Computed values

SevenNet-l3i5 (machine-learned potential) run on CuNiSe2 in P3m1 finished: mean atomic volume = 19 Å³ per atom
r2SCAN run on LaZn3O4 in P-43m finished: mean atomic volume = 14 Å³ per atom
PBE run on SnGeO4 in P2 finished: mean atomic volume = 16 Å³ per atom
PBE+D3(BJ) run on S in P3221 (remark: doubtful) finished: mean atomic volume = 23 Å³ per atom [measured: S (Fddd): volume = 25.32 Å³/atom (diffraction)]
PBEsol run on Sr2HfTiO6 in P4/mbm finished: mean atomic volume = 13 Å³ per atom
PET-MAD-S 1.6 (machine-learned potential) run on NbVN2 in P3m1 finished: mean atomic volume = 12 Å³ per atom
PBEsol run on KTaO3 in P4mm finished: mean atomic volume = 13 Å³ per atom [measured: KTaO3 (Pm-3m): volume = 12.69 Å³/atom (298 K, diffraction)]
PBEsol run on CdSc2O4 in R3m finished: mean atomic volume = 13 Å³ per atom
r2SCAN run on α-cristobalite GeO2 in P4_12_12 finished: mean atomic volume = 15 Å³ per atom [measured: GeO2 (P42/mnm): volume = 9.21 Å³/atom (diffraction)]
MACE-MPA-0+D3(BJ) (machine-learned potential) run on bulk Janus 3R-MoSSe finished: mean atomic volume = 19 Å³ per atom
PBEsol run on ZrTiO4 in C2 finished: mean atomic volume = 13 Å³ per atom
r2SCAN run on K2H4PN in Pm finished: mean atomic volume = 18 Å³ per atom
PET-OMat-S (machine-learned potential) run on Nb4CN in P2_1/m finished: mean atomic volume = 14 Å³ per atom
SevenNet-l3i5+D3(BJ) (machine-learned potential) run on HfZrS2Se2 in Cm finished: mean atomic volume = 23 Å³ per atom
vdW-DF2 run on cubic BaSnO3 in Pm-3m finished: mean atomic volume = 16 Å³ per atom [measured: volume = 13.87 Å³/atom (diffraction)]
PET-OMat-S+D3(BJ) (machine-learned potential) run on SiO2 in Pna2_1 finished: mean atomic volume = 14 Å³ per atom [measured: SiO2 (P3221): volume = 12.56 Å³/atom (diffraction)]